compound, symmetry, theory, remark, result, measured
Mn2 S4 Zn1, Fd-3m, DFT-r2SCAN, -, largest atomic moment 3.83 μB; magnetisation 0.72 T; size of the spin polarisation at Fermi level 100 %; lead of parallel spins over the best other order 9 meV per magnetic atom, -
Mn2GaGe, I4mm, DFT-r2SCAN, -, largest atomic moment 3.52 μB; magnetisation 0.01 T; size of the spin polarisation at Fermi level 29 %, -
Fe5Ga, C2/m, DFT-r2SCAN, -, largest atomic moment 2.73 μB; magnetisation 2.05 T; size of the spin polarisation at Fermi level 18 %; lead of parallel spins over the best other order 132 meV per magnetic atom, -
monoclinic V2O3, -, r²SCAN+U, the magnetic order is undecided, largest atomic moment 1.46 μB; magnetisation 0.00 T, "ordered moment = 1.2 μB (monoclinic, for V, antiferromagnetic phase)"
Cd4 Mn1 S5, R3m, DFT-r2SCAN, -, largest atomic moment 4.22 μB; magnetisation 0.00 T; lead of parallel spins over the best other order -67 meV per magnetic atom, -
Cr3 Lu1 Mg2 S8, R-3m, DFT-r2SCAN, -, largest atomic moment 2.80 μB; magnetisation 0.00 T; lead of parallel spins over the best other order -3 meV per magnetic atom, -
V2CrCo3Ga2, Pn-3m, DFT-r2SCAN, -, largest atomic moment 2.06 μB; magnetisation 0.12 T; size of the spin polarisation at Fermi level 90 %; lead of parallel spins over the best other order -78 meV per magnetic atom, -
Bi6 O27 Ru8 Zn2, C2, DFT-r2SCAN, -, largest atomic moment 0.99 μB; magnetisation 0.00 T; size of the spin polarisation at Fermi level 55 %, -
BiCrO3, Pnma, r²SCAN+U, -, largest atomic moment 2.41 μB; magnetisation 0.00 T; lead of parallel spins over the best other order -30 meV per magnetic atom, "BiCrO3 (C2/c): saturation moment per atom = 0.01 μB (in a saturating field, approximate weak net moment of antiferromagnet, below 120 K); BiCrO3 (C2/c): ordered moment = 2.55 μB (for Cr, by neutron diffraction)"
O8 Ru3 Sr2, C2/m, PBE0, -, largest atomic moment 1.18 μB; magnetisation 0.00 T; lead of parallel spins over the best other order -57 meV per magnetic atom, -
Ag1 Fe1 O6 Pb2 Sr2, Pnc2, r²SCAN+U, -, largest atomic moment 3.87 μB; magnetisation 0.00 T; lead of parallel spins over the best other order -212 meV per magnetic atom, -
Ba3 O7 Ru2, I4/mmm, DFT-r2SCAN, the magnetic order is undecided, largest atomic moment 1.15 μB; magnetisation 0.28 T; size of the spin polarisation at Fermi level 76 %; lead of parallel spins over the best other order 0.0 meV per magnetic atom, -
Fe3 Mn1 Si4, R3, DFT-r2SCAN, -, largest atomic moment 2.23 μB; magnetisation 0.68 T; size of the spin polarisation at Fermi level 80 %; lead of parallel spins over the best other order 11.8 meV per magnetic atom, -
Fe1 Sc2, I4/mmm, DFT-r2SCAN, the magnetic order is undecided, largest atomic moment 0.37 μB; magnetisation 0.00 T; size of the spin polarisation at Fermi level 0.00 %; lead of parallel spins over the best other order -2.8 meV per magnetic atom, -
Co9S8, Fm-3m, DFT-r2SCAN, the magnetic order is undecided, largest atomic moment 0.29 μB; magnetisation 0.00 T; size of the spin polarisation at Fermi level 0.00 %; lead of parallel spins over the best other order -0.4 meV per magnetic atom, -
Ag6SbF12, R-3, DFT-r2SCAN, the magnetic order is undecided, largest atomic moment 0.11 μB; magnetisation 0.04 T; size of the spin polarisation at Fermi level 92 %, -
Al1 Fe2 Nd1, Pmma, DFT-r2SCAN, 4f moments left out; the magnetic order is undecided, largest atomic moment 2.54 μB; magnetisation 0.66 T; size of the spin polarisation at Fermi level 4 %; lead of parallel spins over the best other order 1 meV per magnetic atom, -
Mo1 O3 Y1, Pnma, r²SCANh, -, largest atomic moment 1.56 μB; magnetisation 0.00 T; lead of parallel spins over the best other order -125 meV per magnetic atom, -
Cu1 O3 V1, Im-3, DFT-r2SCAN, -, largest atomic moment 0.54 μB; magnetisation 0.00 T; size of the spin polarisation at Fermi level 100 %, -
Na1 Te8 Ti4, R-3m, r²SCAN+rVV10, the magnetic order is undecided, largest atomic moment 0.41 μB; magnetisation 0.04 T; size of the spin polarisation at Fermi level 54 %; lead of parallel spins over the best other order 0.0 meV per magnetic atom, -
Mo1 O6 Zr2, P-1, DFT-HSE06, -, largest atomic moment 1.10 μB; magnetisation 0.00 T, -
Fe2P2O7, P-1, r²SCAN+U, -, largest atomic moment 3.42 μB; magnetisation 0.00 T; lead of parallel spins over the best other order -3 meV per magnetic atom, -
Li3 O10 V5, P-1, r²SCAN+U, -, largest atomic moment 1.48 μB; magnetisation 0.00 T; lead of parallel spins over the best other order -17 meV per magnetic atom, -
BaEr2NiO5, Immm, r²SCAN+U, 4f moments left out, largest atomic moment 1.60 μB; magnetisation 0.00 T; lead of parallel spins over the best other order -60 meV per magnetic atom, "ordered moment = 7.9 μB (for Er, 4 K, neutron powder diffraction)"